With DFT (r2SCAN), we obtain for Ta₄N₃ (space group I4/mmm) (ε = +2.4% along [001], all other strain components zero) (remark: without LO-TO splitting) an ω_max(Γ) of 559 1/cm. Calculations on CuGaC₄N₄ (space group P-43m) (+1.5% [111] uniaxial strain) with DFT (PBEsol) yield a volume per atom of 19.5 Å³ per atom. Calculations on cubic CsCaCl₃ with DFT (r2SCAN) yield a D_calc of 2.928 g/cm3, a nearest-neighbor distance averaged over all atoms of 2.930 Å, an a-axis length of 5.411 Å and a ⟨d⟩ from the Ca site to its 6 NNs of 2.705 Å. Experiment gives it a density of 2.9 g/cm³ and a = 5.399 Å (cubic perovskite, 260 K, neutron powder diffraction). Calculations on 2H-YCuO₂ (space group P6₃/mmc) (+1% equibiaxial strain in (0001)) with TM yield a volume per atom of 15.5 Å³ per atom. With DFT (PBEsol), we obtain for MgBeCu2F8 (space group P-1) (remark: doubtful) a harmonic mean of the directional hole effective masses of 5.586 mₑ. Calculations on InAl2As3 (space group Imm2) (at 2 GPa) with hybrid DFT (HSE06) yield a calculated bandgap of 1.98 eV. Calculations on Al₃PAsSb (space group Imm2) with DFT (r2SCAN) (remark: doubtful) yield an effective mass of electrons of 0.34 mₑ. Calculations on In₂Ga₂PSb₃ (space group P3m1) with DFT (r2SCAN) yield an E_form of -0.23 eV/atom.